Simulation summary

| Compound | Symmetry | Case | Functional | Remark | Result | observed |
|---|---|---|---|---|---|---|
| ilmenite-type KSbO₃(0001) surface | - | - | r²SCAN+rVV10 | - | surface energy 0.4 J/m^2 | - |
| Sr₃Y₂Si₃ | P2₁/c | - | r2SCAN meta-GGA | the magnetic order is undecided | maximum local magnetic moment 0.07 μ_B; saturation magnetization 0.01 T; magnitude of the spin polarisation of the Fermi-level density of states 47 % | - |
| Zr2Mn3Bi | P63/mmc | double counting: fixed, bands: pbesol, kelvin: 600 | PBEsol+DMFT at 600 K with a fixed double counting | - | smaller of the magnetic-ion shares of the valence and conduction band edge states in DMFT, taken as 0 when no gap exists or a wide band sets it 0.00 % | - |
| ZnMnCrTe₃ | R3m | - | r²SCAN+rVV10 | - | atomic volume 25 Å3/atom | - |
| LiRh2Al | Fm-3m | - | r2SCAN meta-GGA | - | bulk modulus B_0 165 GPa | - |
| YIn₄N₅ | Cmc2₁ | - | r2SCAN meta-GGA | - | calculated min. direct gap 0.66 eV | - |
| MgRu₂Se₅ | Pca2₁ | - | r²SCAN+rVV10 | - | ΔE_f -0.7 eV per atom | - |
| ZrIBr | R3m | - | r²SCAN+D4 | - | ρ 5.81 g/cm^3; signed distance to the hull of all other phases (positive above) 41 meV per atom | - |
| IrTeO₆ | R-3 | - | HSE06 hybrid DFT | - | calculated energy band gap 1.0 eV | - |
| Ga3TiO6 | C2 | - | r²SCAN+U | - | ρ 5.88 g/cm^3; signed distance to the hull of all other phases (positive above) 66 meV per atom | - |
| Fe₃CrO₆ | Cm | - | HSE06 hybrid DFT | - | atomic volume 11 Å3/atom | - |
| Sr₆CoRuSi | P2₁/m | - | r2SCAN meta-GGA | - | ρ 3.23 g/cm^3; cohesive energy of the solid 3.09 eV per atom; electronic density of states at the Fermi level N(E_F) 0.57 per eV per atom | - |
| AuGa3O6 | P2/m | - | r2SCAN meta-GGA | - | ρ 6.11 g/cm^3; signed distance to the hull of all other phases (positive above) 42 meV per atom; cohesive energy of the solid 4.46 eV per atom | - |
| NbNi3Se5 | C2/m | - | r²SCAN+rVV10 | - | maximum local magnetic moment 1.15 μ_B; saturation magnetization 0.05 T; magnitude of the spin polarisation of the Fermi-level density of states 18 % | - |
| MgCoS₂ | P2₁/c | - | r²SCAN+rVV10 | - | ΔE_f -1.0 eV per atom | - |
| BeIn₂GeSb₄ | I-4 | - | r2SCAN meta-GGA | - | atomic volume 30 Å3/atom | - |
| CaRu2Si | Pmma | - | r2SCAN meta-GGA | - | atomic volume 19 Å3/atom | - |
| LuAlO₂F₂ | C2/c | - | r2SCAN meta-GGA | - | bulk modulus B_0 156 GPa | - |
| La₃MoAs₅ | P4/nmm | - | r²SCAN+rVV10 | - | atomic volume 25 Å3/atom | - |
| Pt₃Ge₅ | P2₁ | - | r2SCAN meta-GGA | - | atomic volume 18 Å3/atom | - |
| MnPdPt | I4/mmm | - | r2SCAN meta-GGA | - | atomic volume 15 Å3/atom | - |
| Ti₂CuSn | Fm-3m | spin polarisation off | r2SCAN meta-GGA | - | ΔE_f -0.1 eV per atom | - |
| paramelaconite (Cu₄O₃) | - | - | r²SCAN+U+rVV10 | - | G 20 GPa; Young's modulus 57 GPa | - |
| Sn3SbAs | P3m1 | - | r²SCAN+rVV10 | - | ρ 6.82 g/cm^3; signed distance to the hull of all other phases (positive above) 34 meV per atom; cohesive energy of the solid 3.26 eV per atom; electronic density of states at the Fermi level N(E_F) 0.35 per eV per atom | - |
| NiPtGeO₅ | Cc | - | r²SCAN+U | - | ΔE_f -1.3 eV per atom | - |
| pyrope garnet Mg₃Al₂Si₃O₁₂ | - | - | r2SCAN meta-GGA | - | atomic volume 9 Å3/atom | volume = 9.36 Å³/atom (100 K, diffraction) |
| CaMgMnP2 | P3m1 | - | HSE06 hybrid DFT | - | calculated energy band gap 1.7 eV | - |
| MnPtSi2 | P21/m | - | DFT (PBEsol) | - | bulk modulus B_0 198 GPa | - |
| Ag₄WO₅ | P42₁2 | - | r2SCAN meta-GGA | - | calculated energy band gap 1.3 eV | - |
| Fe3Ga5O12 | Pm | - | HSE06 hybrid DFT | - | calculated energy band gap 3.8 eV | - |
| La₂RuZn₄ | P4/nmm | - | r2SCAN meta-GGA | - | atomic volume 20 Å3/atom | - |
| Zr3MnRuAlO | F-43m | double counting: fixed, bands: pbesol, kelvin: 600 | PBEsol+DMFT at 600 K with a fixed double counting | - | smaller of the magnetic-ion shares of the valence and conduction band edge states in DMFT, taken as 0 when no gap exists or a wide band sets it 0.00 % | - |